formula  symmetry  measured  theory  atomic volume [Å³ per atom]
cubic indium nitride  -  InN (P63mc): volume = 15.39 Å³/atom (diffraction)  PET-OMAD-S (machine-learned potential)  15.5
Ca<sub>3</sub>NSb  Pm-3m, #221  volume = 22.87 Å³/atom (diffraction)  optB88-vdW  23.0
Co<sub>4</sub>NiPdS<sub>8</sub>  F-43m, #216  -  PBEsol  14.4
YScAlN3  C2/c  -  PBE  11.8
Cd4S3Te  R-3m  -  MACE-MPA-0 (machine-learned potential)  22.7
ScLi6Na  R-3m  -  PET-OMat-S (machine-learned potential)  22.1
Bi<sub>3</sub>La<sub>4</sub>Pt<sub>4</sub>Sb  P-43m, #215  -  MACE-MPA-0+D3(BJ) (machine-learned potential)  26.6
BiIn<sub>2</sub>  P-6m2, #187  -  PET-MAD-S 1.6 (machine-learned potential)  28.7
epsilon-Cu<sub>3</sub>Sn  Pmmn, #59  volume = 14.05 Å³/atom (diffraction)  PBEsol  13.9
HgPSe<sub>3</sub>  C2/c, #15  volume = 25.06 Å³/atom (diffraction)  r2SCAN+D3(BJ)  25.5
GeO<sub>8</sub>Si<sub>3</sub>  P3, #143  -  PBE  16.6
Al<sub>2</sub>As<sub>4</sub>In<sub>3</sub>Sb  Cm, #8  -  PBEsol  27.1
BeS<sub>2</sub>SeZn<sub>2</sub>  P3m1, #156  -  PBEsol  18.6
AlInPSb  R3m, #160  -  r2SCAN  27.5
Ti4FeCo3  Im-3m  -  PBEsol  12.6
MoNi<sub>4</sub>V  C2/m, #12  -  PET-OMat-S (machine-learned potential)  11.9
rutile VO2  P42/mnm  volume = 9.77 Å³/atom (diffraction)  WC  9.7
nickel diarsenide  Fm-3m, #225  NiAs2 (Pnnm): volume = 16.29 Å³/atom (diffraction)  PBE  16.8
Al<sub>3</sub>Cu  C2/m, #12  -  EAM (force field)  15.5
ScSn<sub>2</sub>V  Pmn2<sub>1</sub>, #31  -  PBEsol  20.6
N<sub>4</sub>NbO<sub>2</sub>Sc<sub>2</sub>Ta  Amm2, #38  -  PBE  16.5
CdMnTe<sub>2</sub>  P-3m1, #164  -  MACE-MPA-0 (machine-learned potential)  27.1
N<sub>6</sub>Nb<sub>2</sub>Ta<sub>3</sub>V  P3, #143  -  LDA  10.8
trigonal lithium niobate  -  volume = 10.61 Å³/atom (293 K, diffraction)  LDA  10.2
tungsten trioxide  R-3m, #166  WO3 (P21/c): volume = 13.22 Å³/atom (diffraction)  PBEsol  13.8
NbWS3Se  Pmm2  -  vdW-DF-cx  19.1
O<sub>8</sub>SiSn<sub>3</sub>  C2, #5  -  r2SCAN  12.8
CuNPRbTi  Pmm2, #25  -  MACE-MPA-0 (machine-learned potential)  20.8
CdSSeZn  I2<sub>1</sub>2<sub>1</sub>2<sub>1</sub>, #24  -  PET-OMat-S+D3(BJ) (machine-learned potential)  23.8
HfTiO4  Pmn21  -  MACE-MPA-0 (machine-learned potential)  19.2
zirconium silicate  I-4m2, #119  ZrSiO4 (I41/amd): volume = 10.88 Å³/atom (diffraction)  SevenNet-l3i5 (machine-learned potential)  24.1
C<sub>5</sub>Hf<sub>3</sub>NZr<sub>3</sub>  P31m, #157  -  PBEsol  12.3